DFT results

We ran r2SCAN on Mn2GeO4 in I-42d and found that its shear modulus G is 23 GPa and its E-modulus is 65 GPa. We ran r2SCAN on Fe3N2S in Cc and found that its magnetic moment per atom is 0.00 μ_B/atom. We ran r2SCAN on HfWO4 in P21/c and found that its E_form is -2.91 eV atom⁻¹. When monoclinic FePd3Si2 in P21/m (double counting: fixed, bands: pbesol, kelvin: 600) is calculated with PBEsol+DMFT at 600 K with a fixed double counting, paramagnetic, the DMFT-calculated electronic gap of the paramagnet is 0.0 eV, the DMFT mass enhancement is 2.17, the DMFT Sommerfeld coefficient per mole of formula units is 26.3 mJ/(mol K²), the largest dynamically screened local magnetic moment along a single axis in the paramagnetic phase (DMFT) is 1.10 μ_B and the largest DMFT instantaneous local moment m_inst along the spin quantisation axis is 1.93 μ_B. We ran r²SCAN+U on triclinic Ca3TiO4 in P-1 and found that its mass per unit volume is 3.74 g/cm^3 and its formation energy ΔEcp relative to the most competing phases is 74 meV per atom. We ran r2SCAN on tetragonal GaNbWO6 in P42nm and found that its cell volume per atom is 10.9 A^3/atom. When monoclinic vanadium pentoxide in C2/m is calculated with HSE06, the computed E_gap is 3.14 eV. In the lab, V2O5 (Pmmn) shows an optical gap of 2.31 eV (powder, diffuse reflectance). We ran r2SCAN on hexagonal Na2TcPb in P-6m2 and found that its E_form is -0.14 eV atom⁻¹. We ran r2SCAN on cubic RbIn2 in Pm-3m and found that its magnetic moment per atom is 0.00 μ_B/atom. When the (001) facet of tetragonal KTi22N22 in P4/mmm is calculated with r2SCAN, the surface formation energy is 0.16 J/m². When Ge in P21 is calculated with r2SCAN, the E_form is 0.18 eV atom⁻¹. We ran r2SCAN on hexagonal Sr2CaH6 in P-62m and found that its shear modulus G is 34 GPa and its E-modulus is 82 GPa.